DFT results

| Compound | Space group | Case | Theory | Remark | Result | experiment |
|---|---|---|---|---|---|---|
| Ga3AlAs4 | Cm | Ge substituting for Ga (site 1 of 3), 1 in 12 | DFT-PBE | - | a-axis lattice constant 15.10 Å; lattice constant b 4.083 Å; lattice constant c 7.067 Å; average distance from the dopant site to its 4 nearest neighbors 2.537 Å; lattice volume change on a per-atom basis 0.739 % | - |
| AuAgIn | F-43m, no. 216 | (110) face, 4.5 Å thick film | DFT-PBEsol | - | density of states N(E) averaged over approximately E_F ± 0.2 eV 0.389 states/eV per atom | - |
| half-Heusler TiPtGe | F-43m | (110) surface, 4.2 Å film | DFT-PBEsol | - | electron affinity (EA) 4.25 eV | - |
| InTl2GaSe4 | P2/m | (110) surface, 10.2 Å film | MACE-MPA-0 (machine-learned potential) | - | surface energy 0.13 J/m2 | - |
| boron thiophosphate | I-4, no. 82 | - | DFT (LDA) | - | K_0 46 GPa | - |
| InGa4P4Sb | Cm, no. 8 | neutral Ga vacancy (V_Ga) (site 3 of 4), 30-atom simulation cell, with respect to the elemental phases | PET-OMat-S (machine-learned potential) | - | E_f 3.87 eV | - |
| Al4SbPAs2 | Pm, no. 6 | neutral P-on-Sb antisite defect (P_Sb), simulation box of 32 atoms | HSE06@PBE | - | theoretical widest gap in the density of states around E_F 1.511 eV; theoretical occupied-unoccupied gap 1.511 eV | - |
| YSc2AlN4 | R3m, no. 160 | (11-20) face, 6.3 Å thick film | DFT (LDA) | - | theoretical band gap 1.15 eV | - |
| InGaO3 | R32 | - | DFT (LDA) | - | frequency of the highest optical mode at Γ in the computed cell 643.3 cm^-1 | - |
| ordered NaBr0.75Cl0.25 | Pm-3m, no. 221 | - | DFT-PBE | doubtful: it includes the strain energy of another functional's geometry | alloy formation enthalpy from the Fm-3m parent compounds NaCl and NaBr 8.124 meV atom⁻¹ | - |
| ZrSnSe4 | P2/m, no. 10 | two-dimensional crystal, 2 monolayers | DFT (LDA) | - | workfunction 6.08 eV | - |
| Nb2CN | Imm2, no. 44 | (100) face, 6.0 Å thick film | DFT-r2SCAN | - | density of states N(E) averaged over approximately E_F ± 0.2 eV 0.586 states/eV per atom | - |
| MgZnSi2O6 | R3, no. 146 | vanadium-for-Si substitution (site 1 of 2), 25% V-doped | HSE03 | - | theoretical occupied-unoccupied gap 2.690 eV; net spin magnetisation per cell 1 μB; largest single-site spin moment (m_max) 0.791 μB | - |
| hexagonal perovskite rubidium nickel chloride | - | - | PBE+U | - | largest single-site spin moment (m_max) 1.740 μB | ordered moment = 1.6 μB (for Ni, extrapolated to 0 K) |
| ZrMoS3Te | P3m1, no. 156 | vanadium-for-Zr substitution, 1 of 4 replaced | PBE+D3(BJ) | - | density of states N(E) averaged over approximately E_F ± 0.4 eV 0.379 states/eV per atom; spin polarisation near the Fermi level 8.66 %; net spin magnetisation per cell 2.615 μB; largest single-site spin moment (m_max) 1.554 μB | - |
| NbAsP | C2/m | Se substituting for P, 1 in 12 | DFT (LDA) | - | density of states N(E) averaged over approximately E_F ± 0.4 eV 0.186 states/eV per atom | - |
| IrNiGe2 | Pmn21, no. 31 | (100) face, 5.4 Å thick film | DFT (LDA) | - | density of states N(E) averaged over approximately E_F ± 0.2 eV 0.508 states/eV per atom | - |
| NaCl-type indium phosphide | - | Bi-for-In substitution (Bi_In), 1 of 16 replaced | DFT-r2SCAN | doubtful | density of states N(E) averaged over approximately E_F ± 0.4 eV 0.396 states/eV per atom | - |
| ordered Ge0.4Si0.6 | C2/m, no. 12 | (001) face, 16.0 Å layer with hydrogen surface passivation | DFT-r2SCAN | - | ionisation energy 4.86 eV | - |
| CaSi | - | (001) film, about 10 Å thick, with Sc for the outermost Ca | DFT-PBE | - | workfunction 3.70 eV | - |
| TaWSe4 | C2/m, no. 12 | two-dimensional crystal, 2 monolayers | PBE+D3(BJ) | - | cleaving energy 0.62 J/m2 | - |
| Ga6AlInN8 | Pm | - | PET-OMAD-S+D3(BJ) (machine-learned potential) | - | alloy formation enthalpy from the Pmc21 parent compounds Ga3AlN4 and Ga3InN4 12.56 meV atom⁻¹ | - |
| B6C3Se2S | - | two-dimensional crystal | r2SCAN+rVV10 | doubtful | ionisation energy 4.61 eV | - |
| Y2ScInN4 | R3m, no. 160 | neutral In vacancy (V_In), simulation box of 32 atoms | DFT-PBEsol | doubtful: the moment doesn't fit the electron count, so bands are partly filled on this k-mesh | net spin magnetisation per cell 0.604 μB; largest single-site spin moment (m_max) 0.083 μB | - |
| L12 PdCu3 | - | - | DFT-PBEsol | - | a-axis lattice constant 3.650 Å; mass density 10.15 g/cc; average nearest-neighbor distance 2.581 Å; minimum atomic pair distance r_min 2.581 Å | a = 3.662 Å (α', ordered Cu3Au type) |
| InGa2SbAs2 | P3m1, no. 156 | neutral native Ga interstitial (Ga_i), simulation box of 24 atoms | DFT-PBE | - | density of states N(E) averaged over approximately E_F ± 0.4 eV 0.126 states/eV per atom | - |
| rocksalt aluminum nitride | - | (001) face, 6.1 Å thick film | rVV10 | - | theoretical direct band gap 2.825 eV | AlN (F-43m): smallest direct gap = 5.93 eV (film, spectroscopic ellipsometry) |
| Si3GeC2 | Cc | - | DFT-HSE06 | doubtful: the step to a band edge, which was taken from another method's bands, may not hold here | theoretical direct band gap 0.772 eV | - |
| zincblende gallium antimonide | - | Zn-for-Ga substitution (Zn_Ga), 1 of 16 replaced | SevenNet-l3i5+D3(BJ) (machine-learned potential) | - | substitution energy 0.07 eV | - |
| tungsten trioxide | P4/mmm, no. 123 | neutral W vacancy (V_W), W-rich chemical potentials, 32 atoms per supercell, biaxial ε_∥ = -0.5% in (001) | DFT-PBE | doubtful: it includes the strain energy of another functional's geometry | E_f 16.39 eV | - |
| ordered Ge1.5Si1.5N4 | R-3m, no. 166 | neutral N vacancy (V_N) (next to 3 Ge and 1 Si), 28-atom simulation cell, with respect to the elemental phases | LAK | doubtful: it includes the strain energy of another functional's geometry | E_f 4.33 eV | - |
| Hf3W3C5N | P31m, no. 157 | - | PET-OMAD-S (machine-learned potential) | - | Hill shear modulus 148.2 GPa; isotropic Young's modulus in the Voigt–Reuss–Hill (VRH) scheme 376.4 GPa; frequency of the highest optical mode at Γ in the computed cell 724.9 cm^-1; alloy formation enthalpy from the P-6m2 parent compounds HfWN2 and HfWC2 -41.69 meV atom⁻¹ | - |